Computed values

Rb2N2F in C2/m by SG4 -> near-Fermi-level density of states (DOS, window half-width ≈ 0.2 eV) 0.497 states/eV per atom
C6H4Br2O2Se in Pc, pressure: 1.5 GPa by rVV10 -> mean atomic volume 13 Å³/atom; vs experiment: C6H4Br2O2Se (Pc) at ambient pressure: volume = 13.96 Å³/atom (120 K, diffraction)
ScInGaCoO6 in R3 by r²SCAN+rVV10 -> mean atomic volume 10 Å³/atom
W3Pt2Ni in P4/mmm by r²SCAN+rVV10 -> mean atomic volume 14 Å³/atom